HfZrN2I2 (space group R3m), sheet, 1 layer by HSEsol → calculated lowest direct bandgap 2.877 eV
MoSeTe (space group P63mc, No. 186), two-dimensional (2D) nanosheet, thickness of 2 layers by LDA (VWN) → calculated lowest direct bandgap 0.873 eV
PbSnO2 (space group P4mm, No. 99) by HSE06@PBE → calculated lowest direct bandgap 2.496 eV
CdZnTe2 (space group P3m1, No. 156), (11-20) surface, 8.8 Å thick film by PBE0@PBE → calculated lowest direct bandgap 3.201 eV
Li2SnF6 (space group P-31m, No. 162), (10-10) surface, 8.7 Å thick film by r²SCAN → calculated lowest direct bandgap 6.554 eV
AlTaO4 (space group P2/c, No. 13), (001) surface, 4.9 Å thick film by HSE06@PBE → calculated lowest direct bandgap 4.590 eV
NaBiO2 (space group P21/m, No. 11), (001) surface, 19.4 Å thick film by HSEsol (remark: doubtful: the cells may differ in a second way, such as a distortion that only some of them made, so their differences needn't come from the stated change) → calculated lowest direct bandgap 2.911 eV
BiScSe2Te (space group R3m) by HSE06 → calculated lowest direct bandgap 1.055 eV
SrSnS2 (space group P21/c) by HSE06@PBE → calculated lowest direct bandgap 1.968 eV
rutile GeO2, (101) surface, 7.3 Å thick film by HSE06@PBE → calculated lowest direct bandgap 3.776 eV; vs measured: bulk GeO2 (rutile, P42/mnm): band gap = 4.6 eV (single crystal, spectroscopic ellipsometry)
alpha-GeSe, two-dimensional (2D) nanosheet, 1-layer-thick film by optB88-vdW → calculated lowest direct bandgap 1.163 eV; vs measured: GeSe (Pnma): smallest direct gap = 1.52 eV (nanostructure, 4 layers, diffuse reflectance)
ZnO (space group P42/mnm, No. 136), (110) surface, 9.8 Å thick film by r2SCAN+D3(BJ) → calculated lowest direct bandgap 1.542 eV; vs measured: bulk ZnO (P63mc): band gap = 3.2 eV (300 K)
CdZnSe2 (space group Pmc21, No. 26), (010) surface, 21.6 Å thick film by HSE06@PBE → calculated lowest direct bandgap 1.937 eV; vs measured: bulk CdZnSe2 (alloy, F-43m): band gap = 2.1 eV (experimental value quoted from Adachi's 2009 compilation)
Ga2AlAs3 (space group P3m1, No. 156), (11-20) surface, 8.1 Å thick film by HSE06 → calculated lowest direct bandgap 2.056 eV
CuPt-ordered In2PAs, (11-20) surface, 6.3 Å thick film by HSE06 → calculated lowest direct bandgap 1.401 eV
InGa4As3Sb2 (space group Cm, No. 8), (010) surface, 8.4 Å thick film by PBEsol → calculated lowest direct bandgap 0.983 eV
CaCd2Sb2 (space group P-3m1), (10-11) surface, 7.1 Å film by HSE06@PBE → calculated lowest direct bandgap 1.408 eV
YSc2N3 (space group Cmcm, No. 63), (001) surface, 7.0 Å thick film by B3LYP → calculated lowest direct bandgap 1.802 eV
ferroelectric LiTaO3 by PBE → calculated lowest direct bandgap 3.803 eV; vs measured: smallest direct gap = 4.9 eV (298 K)
ScNbP2Br2 (space group Pm, No. 6) by LDA → calculated lowest direct bandgap 0.820 eV
Al4P2AsSb (space group R3m, No. 160), (11-20) surface, 8.1 Å thick film by PBEsol+D3(BJ) → calculated lowest direct bandgap 1.177 eV
HfO2 (space group P21212, No. 18), (010) surface, 5.1 Å thick film by HSEsol → calculated lowest direct bandgap 4.378 eV; vs measured: bulk HfO2 (phase not stated): smallest direct gap = 5.9 eV
MgZnSSe (space group P3m1, No. 156) by HSE06@PBE → calculated lowest direct bandgap 2.868 eV
BiSc3SeTe5 (space group Cm, No. 8) by LDA → calculated lowest direct bandgap 0.414 eV